Formula & Symmetry & Case & Theory & Remark & Result & observed \\
\hline
InGa$_3$Al$_2$P$_6$ & No. 156 & - & PET-OMAD-S (machine-learned potential) & - & elastic stiffness constant C$_{44}$ 33.40 GPa; Poisson's ratio (Voigt–Reuss–Hill average) 0.281; theoretical Vickers hardness (H$_v$, empirical model) 5.950 GPa; isotropic aggregate V$_P$ 5.908 km/s; S-wave velocity of the polycrystalline material 3.263 km/s; Debye temperature derived from elastic moduli 391.9 K & - \\
Ru & - & 8 GPa & EAM (force field) & - & cell volume per atom 13.4 Å³ per atom & Ru (P63/mmc) at ambient pressure: volume 13.57 Å³/atom (diffraction) \\
CdI$_2$ & - & two-dimensional crystal, ε$_{biax}$ = -3% in plane & DFT-LDA & - & calculated minimum vertical band gap 2.491 eV & - \\
CaMg$_2$Bi$_2$ & No. 164 & -1.5% strain applied along the [0001] axis & PET-MAD-S 1.6 (machine-learned potential) & - & cell volume per atom 30.1 Å³ per atom & unstrained CaMg2Bi2 (P-3m1): volume 29.76 Å³/atom (diffraction) \\
KLuS$_2$ & No. 166 & 2 GPa & r²SCAN & - & electron band mass 0.50 m_e & - \\
Li$_3$Zn & No. 225 & - & GGA-PBEsol & - & lowest optical phonon frequency at Γ (imaginary shown as negative) 180.9 cm-1 & - \\
PtPdF$_8$ & No. 5 & +1% strain applied along the [100] axis & GGA-PBE & - & E$_{strain}$ 0.056 meV atom⁻¹; uniaxial stress σ (positive in tension) 0.205 GPa & - \\
Au8S & Immm & started as Immm & GGA-PBEsol & - & formation energy from the elements 0.27 eV atom⁻¹ & - \\
Rb4Mn3ZnF12 & Im-3m & - & PBE+U & - & calculated E$_{CBM}$ − E$_{VBM}$ over the mesh k-points only (may exceed the true E$_g$, taken as 0 if below 0.1 eV) 3.17 eV & - \\
LaYO$_3$ & No. 156 & - & rSCAN & - & calculated minimum vertical band gap 4.872 eV & - \\
BiF$_5$ & No. 87 & - & DFT-LDA & - & calculated minimum vertical band gap 2.131 eV & - \\
TeMoO$_6$ & No. 99 & - & DFT-LDA & - & formation energy from the elements -1.44 eV atom⁻¹ & - \\
C14 TiFe$_2$ & - & - & r²SCAN & doubtful & net spin moment 1.11 μB per atom & - \\
Ge$_3$Ga$_2$Te$_6$ & No. 160 & (0001) biaxial strain, ε = +2% & rev-vdW-DF2 & - & cell length a 4.191 angstrom; unit-cell edge length c 60.26 angstrom; D$_{calc}$ 6.104 g/cm^3; average distance from each atom to its closest neighbor 2.843 angstrom; shortest Te–neighbor distance in the first coordination shell 2.821 angstrom; distance from tellurium to the furthest atom in its first coordination sphere 3.006 angstrom & - \\
ordered Sn$_{0.5}$Ge$_{0.25}$Si$_{0.25}$ & No. 25 & -2.25% strain applied along the [100] axis & SevenNet-0 (machine-learned potential) & doubtful: it relaxed to a cell whose proportions differ from the given one's by over 8% & cell volume per atom 28.1 Å³ per atom & - \\
Y$_2$NBr$_3$ & No. 72 & 4.5 GPa & r²SCAN & - & directionally averaged hole effective mass (harmonic mean) 0.665 m_e & - \\
ordered In$_{0.75}$Ga$_{0.25}$Se$_{0.75}$S$_{0.25}$ & No. 156 & - & PBE+D3(BJ) & - & cell length a 3.926 angstrom; unit-cell edge length c 16.33 angstrom; D$_{calc}$ 5.205 g/cm^3; average distance from each atom to its closest neighbor 2.585 angstrom; shortest Se–neighbor distance in the first coordination shell 2.525 angstrom; distance from selenium to the furthest atom in its first coordination sphere 2.638 angstrom & - \\
InAlP2 & R3m & +2% biaxial strain in the (0001) plane & PET-OMat-S (machine-learned potential) & - & cell volume per atom 24.2 Å³ per atom & - \\
Mg3Zn3W2N8 & Pm & +1.5% biaxial strain in the (001) plane & GGA-PBE & - & electron band mass 1.15 m_e & - \\
cubic SrTiO3 & Pm-3m & - & PET-OMat-S (machine-learned potential) & - & cell volume per atom 12.3 Å³ per atom & volume 11.85 Å³/atom (diffraction) \\
tetragonal WO$_3$ & No. 129 & - & DFT-LDA & doubtful & electron band mass 0.24 m_e & WO3 (P21/c): electron mass 0.9 m_e (298 K, approximate value) \\
NbZrC$_2$ & No. 166 & - & SevenNet-l3i5 (machine-learned potential) & - & cell volume per atom 12.2 Å³ per atom & - \\
ordered Ga$_{0.875}$Al$_{0.125}$As & No. 156 & - & GGA-PBEsol & - & D$_{calc}$ 5.090 g/cm^3; average distance from each atom to its closest neighbor 2.450 angstrom; cell length a 3.994 angstrom; unit-cell edge length c 26.32 angstrom; average nearest-neighbor distance at the 4-coordinate As site 2.453 angstrom & - \\
In6Se5S & - & sheet, -1% uniaxial strain along a shortest lattice vector & r²SCAN & doubtful & directionally averaged hole effective mass (harmonic mean) 4.474 m_e & - \\